At the GGA-PBE level, the Ti-Ag-Ga compound TiAgGa₂ (space group Fm3̄m) (with the lattice vectors of TiAgAl₂) shows a mean distance to the nearest neighbour of 2.776 Å and a mean distance from the Ga site to its 8 nearest neighbours of 2.776 Å.
According to GLLB-SC, KCaCO₃F (space group P6̄m2) (-1.2% isotropic strain within the (0001) plane) has a calculated band gap of 8.64 eV.
As measured, ZnS (P63mc) has a volume of 19.78 Å³/atom (16-layer polytype, diffraction). According to GGA-PBEsol, ZnS (zinc monosulfide) (space group P6₃mc) has a volume of 19.2 Å³ per atom.
At the HSE06@PBE level, ordered Mg₀.₅Cd₀.₅Sn₀.₅Ge₀.₅O₃ (space group R3) (+2% axial strain in the [11̄00] direction) shows a calculated smallest direct gap of 3.147 eV.
At the PET-OMat-S (machine-learned potential) level, Ti₃HfCN₃ (space group R3m) shows an elastic constant C44 of 169.6 GPa.
According to GGA-PBEsol, B2 ruthenium monoaluminide has a density of states within about 0.2 eV of the Fermi level of 0.779 states/eV per atom.
According to HSE06@PBE, ordered In₀.₅Ga₀.₅S (space group P6₃mc) (with the lattice vectors of InGaSe₂) has a calculated smallest direct gap of 1.173 eV.
According to DFT-LDA, ordered Hg₀.₇₅Cd₀.₂₅S₀.₅Te₀.₅ (space group P4/mmm) (P = 6 GPa) has a volume of 22.0 Å³ per atom.
As measured, unstrained ZnTe (F-43m) has a band gap of 2.26 eV (298 K). According to GW (G0W0@PBEsol), cubic zinc telluride (+2.4% isotropic strain within the (001) plane) has a calculated smallest direct gap of 1.660 eV.
According to r²SCAN, ordered Ge₀.₇₅Sn₀.₂₅Se₀.₈₇₅Te₀.₁₂₅ (space group Pm) (+3% isotropic strain within the (001) plane) has a lattice constant a of 10.24 Å, a lattice constant b of 4.149 Å, a lattice constant c of 9.878 Å, a density of 5.666 g/cm³, a mean distance to the nearest neighbour of 2.680 Å and a shortest distance from Se to its first shell of neighbours of 2.581 Å.
At the GGA-PBE level, the yttrium indium nitride YInN₂ (space group P4/nmm) shows an elastic constant C13 of 109.5 GPa, an elastic constant C33 of 280.6 GPa, an elastic constant C44 of 112.4 GPa, a Poisson's ratio (Hill average) of 0.236, a longitudinal speed of sound in a polycrystal of 6.433 km/s and a transverse speed of sound in a polycrystal of 3.780 km/s.
At the PET-OMat-S (machine-learned potential) level, L12 ScIr₃ (space group Pm3̄m) shows a volume of 15.4 Å³ per atom.
When Fe (Im-3m) at ambient pressure is measured, the plasma energy is 4.09 eV (Drude fit by eye to infrared optical constants). When Fe (bcc, Im-3m) at ambient pressure is measured, the ordered moment is 2.22 μB (for Fe, polarised neutron diffraction). According to r²SCAN, bcc Fe (space group Im-3m) (at 8 GPa) has a density of states within about 0.2 eV of the Fermi level of 0.720 states/eV per atom, a mean Fermi velocity of 4.430 10⁵ m/s, a spin polarisation near the Fermi level of -65.80 %, a largest spin moment on one atom of 2.631 μB, a Drude plasma energy (mean over directions) of 6.906 eV and a resistivity times mean free path, ρλ (mean over directions) of 6.504 10⁻¹⁶ Ω m².
At the GGA-PBE level, the Zr-Ni-Cu compound ZrNiCu (space group P6̄2m) (+1.5% axial strain in the [11̄00] direction) shows a lattice constant a of 6.838 Å, a lattice constant c of 3.397 Å, a density of 7.791 g/cm³, a mean distance to the nearest neighbour of 2.547 Å, a shortest distance from Zr to its first shell of neighbours of 2.676 Å and a longest distance from Zr to its first shell of neighbours of 2.942 Å.
As measured, BaS (Fm-3m) has a band gap of 4.0 eV. At the GW (G0W0@PBE) level, BaS (space group P63/mmc) (started as wurtzite) shows a calculated band gap of 3.95 eV.
At the PBE0@PBE level, Ruddlesden-Popper dibarium stannate (space group I4/mmm) (-1.2% isotropic strain within the (001) plane) shows a calculated smallest direct gap of 5.180 eV.
At the GGA-PBEsol level, Pd3Al (space group Pm-3m) shows a volume of 14.3 Å³ per atom.
At the HSE level, ordered PbHf₀.₅Ti₀.₅O₃ (space group Fm3̄m) (-2.25% isotropic strain within the (001) plane) (remark: doubtful: the step to a band edge, which was taken from another method's bands, may not hold here) shows a calculated smallest direct gap of 3.841 eV.
At the GGA-PBEsol level, D019 Fe₃Ge (space group P6₃/mmc) shows an energy of formation of -0.13 eV per atom.
According to GGA-PBE, Ta₂O₅ (ditantalum pentoxide) (space group Pmmn) (-3% axial strain in the [001] direction) has a hole mass (harmonic mean over directions) of 1.832 m_e.
According to r²SCAN, ordered CdS₀.₂₅Se₀.₇₅ (space group P4/mmm) has a density of 6.646 g/cm³, a mean distance to the nearest neighbour of 2.772 Å, a lattice constant a of 3.992 Å, a lattice constant c of 11.27 Å and a mean distance from the Cd site to its 6 nearest neighbours of 2.821 Å.
According to GGA-PBEsol, BaSr2Ti3O9 (space group P4/mmm) (-0.8% biaxial strain in the (001) plane) has a calculated band gap of 1.84 eV.
At the r²SCAN level, HfZr2TiO8 (space group I-42m) (+3% uniaxial strain along [100], other dimensions held) shows a calculated smallest direct gap of 3.884 eV.
According to DFT-LDA, KBe₂BO₃F₂ (space group R32) has a hole mass (harmonic mean over directions) of 2.668 m_e.